| compound | space group | case | lab value | theory | remark | result |
|---|---|---|---|---|---|---|
| β-Si3N4 | - | -1.5% uniaxial strain along [11-20] | - | PBEsol | - | strain energy 2.280 meV per atom; stress along the uniaxial loading direction (positive for tension) -4.601 GPa |
| ordered Mo0.5W0.5O3 | P-1, no. 2 | - | - | PET-OMat-S (machine-learned potential) | - | bulk modulus B0 39 GPa |
| Li2ScTlS2Se2 | P1 | -0.75% uniaxial strain along [010] | - | PET-MAD-S 1.6 (machine-learned potential) | without LO-TO splitting | highest-frequency Γ mode without LO–TO splitting 366 1/cm |
| YScSe2 | R-3m, no. 166 | - | - | PET-MAD-S 1.6 (machine-learned potential) | - | arithmetic mean of the Voigt and Reuss shear moduli 37.43 GPa; isotropic Young's modulus in the Voigt–Reuss–Hill (VRH) scheme 96.92 GPa; elastic constant C11 125.1 GPa; elastic constant C12 43.86 GPa; elastic constant C13 65.73 GPa; elastic constant C33 108.0 GPa |
| Ca3Ga2O6 | I4/mmm, no. 139 | at 6 GPa | - | r²SCAN | - | lowest q = 0 optical phonon frequency ν_opt (minus sign if imaginary) 99.47 1/cm; ε∞ (isotropic average) 3.703; long-wavelength index of refraction (isotropic average) 1.924; refractive index difference ne − no -0.035 |
| La3Pb2Ga | P-3m1 | - | - | HSE06 | without LO-TO splitting | highest-frequency Γ mode without LO–TO splitting 112 1/cm |
| LuZr3In2 | P-3m1, no. 164 | - | - | PET-OMat-S (machine-learned potential) | - | bulk modulus B0 85 GPa |
| Y2BiO2 | I4/mmm | +1.5% uniaxial strain along [100] | - | HISS | - | lowest q = 0 optical phonon frequency ν_opt (minus sign if imaginary) 57.17 1/cm |
| SrMg2N2 | P-3m1, no. 164 | +2% biaxial strain in the (0001) plane | - | r²SCAN0 | - | calculated lowest direct bandgap 3.901 eV; strain energy 7.866 meV per atom; ⟨σ∥⟩ (tension positive) 4.447 GPa |
| PdZn3 | P6_3/mmc, no. 194 | - | - | PBEsol | - | electronic DOS in a window of about ±0.2 eV centered on the Fermi energy 0.287 states/eV per atom |
| Nb3Mo3NiAl | Pmm2, no. 25 | - | - | PET-OMat-S (machine-learned potential) | - | bulk modulus B0 186 GPa |
| BiSb3Se4Te2 | Cm, no. 8 | - | - | r²SCAN+rVV10 | - | cell length a 19.98 angstrom; b 4.139 angstrom; length of lattice vector c 7.182 angstrom; density ρ 6.450 g/cc; mean nearest-neighbor separation 2.889 angstrom; lattice angle β of the conventional cell 96.87 degrees |
| BeCN2 | I-4m2, no. 119 | at 2.5 GPa | - | HSE06 | - | cell volume per atom 9.3 Å³ per atom |
| K2N2F | C2/m, no. 12 | - | - | optPBE-vdW | - | electronic DOS in a window of about ±0.4 eV centered on the Fermi energy 0.415 states/eV per atom |
| rock-salt SrO | Fm-3m, no. 225 | +2.4% biaxial strain in the (110) plane | - | PBEsol+D3 | - | strain energy 11.70 meV per atom; ⟨σ∥⟩ (tension positive) 4.530 GPa |
| Zr2N | R-3m, no. 166 | - | - | OFR2 | - | cell volume per atom 16.1 Å³ per atom |
| Ca2Cu2BiAs | P-6m2, no. 187 | - | - | PBEsol | - | lowest q = 0 optical phonon frequency ν_opt (minus sign if imaginary) -27.41 1/cm |
| Ga3GeCN3 | Pm, no. 6 | at 1.5 GPa | - | r²SCAN+D3(BJ)-ATM | - | cell volume per atom 11.4 Å³ per atom |
| Ta2AlB | P6_3/mmc, no. 194 | - | - | HSE06 | - | ΔHf -0.58 eV per atom |
| rhombohedral BaBiO3 | - | +0.75% biaxial strain in the (11-20) plane | unstrained BaBiO3 (R-3): volume 16.58 Å³/atom (diffraction) | r²SCAN | - | cell volume per atom 16.6 Å³ per atom |
| SrGa2Ge2 | P-3m1, no. 164 | - | - | PBEsol | - | ΔHf -0.35 eV per atom |
| Ti2Cr3Mo | R-3m, no. 166 | - | - | HSE06 | - | calculated Eg 0.00 eV |
| NaBrF2 | P6_3/mmc, no. 194 | at 8 GPa | - | GW (G0W0 from r²SCAN) | - | calculated Eg 4.84 eV |
| CaZnGa4O8 | F-43m, no. 216 | - | - | WC | - | ΔHf -2.01 eV per atom |
| Ta3As5 | Cmcm, no. 63 | - | - | MS-B86bl | - | cell volume per atom 18.6 Å³ per atom |
| antiperovskite Y3AlC | - | - | - | PET-OMat-S (machine-learned potential) | - | cell volume per atom 23.3 Å³ per atom |
| LiScPd2 | P4/mmm, no. 123 | - | - | SCAN | doubtful: it includes the strain energy of another functional's geometry | ΔH_mix relative to ScPd (Pm-3m) and LiPd (Pm-3m) -73.27 meV per atom |
| Cd4S3Te | Cm | - | - | PBEsol+D3(BJ) | - | hole effective mass (harmonic mean over directions) 0.233 m0 |
| ordered Mg0.25Cd0.75Ge2 | R-3m, no. 166 | - | - | MACE-MPA-0 (machine-learned potential) | - | cell volume per atom 22.5 Å³ per atom |
| Mg2CdZnTe4 | Cm, no. 8 | - | - | HSE06 | - | highest zone-center phonon frequency of the computed cell 265.2 1/cm; ΔH_mix relative to Cd3ZnTe4 (Cm) and Mg3ZnTe4 (Cm) 1.131 meV per atom |
| Ga4AlP2Sb3 | R3m, no. 160 | - | - | PBEsol | - | cell volume per atom 25.1 Å³ per atom |
| Zr3NbN4 | Pm-3m, no. 221 | - | - | PBEsol | without LO-TO splitting | highest-frequency Γ mode without LO–TO splitting 518 1/cm |